{"compound": "(110)-oriented Au4Ag5 surface", "space_group": "I4/mmm, No. 139", "system": "film thickness 18.3 Å", "method": "WC", "work function Φ [eV]": 4.8}
{"compound": "ZrIrCo4", "space_group": "F-43m", "system": "neutral Co-on-Ir antisite, 24-atom cell", "method": "GGA-PBEsol", "density of states within about 0.4 eV of the Fermi energy [states/eV per atom]": 1.310, "spin polarization P close to the Fermi level [%]": -58.85, "total magnetic moment per cell [μ_B]": 24.93, "highest spin magnetic moment among all atomic sites [μ_B]": 1.708}
{"compound": "Y6PAs5", "space_group": "C2/m, No. 12", "system": "Zr_{Y} defect (site 1 of 2), 1-in-18 replacement", "method": "r2SCAN+SOC", "remark": "doubtful", "density of states within about 0.4 eV of the Fermi energy [states/eV per atom]": 0.126}
{"compound": "(100)-oriented Ti3Ru4Al surface", "space_group": "I4/mmm, No. 139", "system": "film thickness 8.6 Å", "method": "r²SCAN", "surface energy per unit area [J/m^2]": 2.8}
{"compound": "(100)-oriented KAgF5 surface", "space_group": "C2/m, No. 12", "system": "film thickness 12.7 Å", "method": "r²SCAN", "surface energy per unit area [J/m^2]": 0.1}
{"compound": "Sc3Rh4Ga", "space_group": "R-3m, No. 166", "system": "V_{Ga} (q = 0) defect, 32-site supercell, all Δμ = 0 relative to the elemental phases", "method": "optPBE-vdW", "remark": "doubtful: it includes the strain energy of another functional's geometry", "formation energy E_f [eV]": 2.6}
{"compound": "(11-20)-oriented KCaBiI6 surface", "space_group": "P312, No. 149", "system": "film thickness 3.9 Å", "method": "HSE12s", "electron affinity (EA) [eV]": 4.0}
{"compound": "Pt2NiAl3", "space_group": "R3m, No. 160", "method": "GGA-PBEsol", "formation energy per atom [eV atom⁻¹]": -0.6}
{"compound": "(110)-oriented CaLaZnIn surface", "space_group": "F-43m, No. 216", "system": "film thickness 5.3 Å", "method": "DFT-LDA", "remark": "doubtful: it includes the strain energy of another functional's geometry", "surface energy per unit area [J/m^2]": 0.8}
{"compound": "(010)-oriented HfNb2B4 surface", "space_group": "Immm, No. 71", "system": "film thickness 8.3 Å", "method": "r²SCAN", "work function Φ [eV]": 4.4}
{"compound": "CaFeSbO5", "space_group": "C2/c, No. 15", "system": "V_{Ca} (q = 0) defect, supercell size: 32 atoms", "method": "GGA-PBEsol", "total magnetic moment per cell [μ_B]": 0.000, "highest spin magnetic moment among all atomic sites [μ_B]": 3.521}
{"compound": "CuInCr4S8", "space_group": "F-43m, No. 216", "method": "GAM", "highest spin magnetic moment among all atomic sites [μ_B]": 3.218, "observed": "ordered moment = 2.54 μB (A-site ordered spinel (breathing pyrochlore), for Cr, 2 K, powder neutron diffraction)"}
{"compound": "MgMnF4", "space_group": "P2_1/c, No. 14", "system": "Cl_{F} defect (next to 1 Mg and 2 Mn), 1-in-24 replacement", "method": "DD-r2SCANH", "computed widest gap in the density of states around EF [eV]": 8.573, "computed energy gap between occupied and unoccupied states [eV]": 8.573, "total magnetic moment per cell [μ_B]": 0.000, "highest spin magnetic moment among all atomic sites [μ_B]": 4.535}
{"compound": "(11-20)-oriented FeCo7 surface", "space_group": "P-6m2, No. 187", "system": "film thickness 6.1 Å", "method": "GGA-PBEsol", "magnetic moment [μB/atom]": 1.8}
{"compound": "BaCu2Al", "system": "(10-10) surface slab, about 7 Å thick, orientation given in the ordered crystal's axes, with silver in place of the outermost copper", "method": "GGA-PBEsol", "work function Φ [eV]": 3.2}
{"compound": "GeSi13", "space_group": "P1, No. 1", "system": "Ge_{Si} (q = 0) defect (site 7 of 7), supercell size: 42 atoms", "method": "GGA-PBEsol", "computed widest gap in the density of states around EF [eV]": 0.443, "computed energy gap between occupied and unoccupied states [eV]": 0.443}
{"compound": "Cu4P4As3N5", "space_group": "P1, No. 1", "method": "PET-MAD-S 1.6 (machine-learned potential)", "bulk modulus [GPa]": 100}
{"compound": "Cu11Al", "space_group": "P-62m", "system": "(10-10) surface, 3.8 Å film", "method": "r2SCAN+D3(BJ)", "density of states within about 0.2 eV of the Fermi energy [states/eV per atom]": 0.334}
{"compound": "δ-Al3Ni2", "space_group": "P-3m1, No. 164", "system": "As_{Al} defect (11-fold site), 1-in-18 replacement", "method": "GGA-PBEsol", "density of states within about 0.4 eV of the Fermi energy [states/eV per atom]": 0.275}
{"compound": "La3Fe2N3P2", "space_group": "I4/mmm", "system": "(100) surface, 7.5 Å film", "method": "HSE", "work function Φ [eV]": 2.7}
{"compound": "Mo2V2S5Te3", "space_group": "P3m1", "system": "Bi substituting for Te (site 1 of 3), 1 in 9", "method": "PET-OMat-S (machine-learned potential)", "remark": "doubtful: it includes the strain energy of another functional's geometry", "substitutional energy [eV]": 1.0}
{"compound": "Ta5Mo4Pt", "space_group": "P4/mmm", "system": "(110) surface, 6.8 Å film", "method": "HSE", "remark": "doubtful", "density of states within about 0.2 eV of the Fermi energy [states/eV per atom]": 0.589}
{"compound": "Ga2TeSe", "space_group": "P63mc", "system": "sheet, 1 layer", "method": "DFT-LDA", "remark": "doubtful", "ionization potential [eV]": 5.7}
{"compound": "Ta4NbV3C8", "space_group": "Pmm2, No. 25", "system": "v_{C} (q = 0) defect (site 3 of 6), 32-site supercell, all Δμ = 0 relative to the elemental phases", "method": "r²SCAN", "formation energy E_f [eV]": 0.3}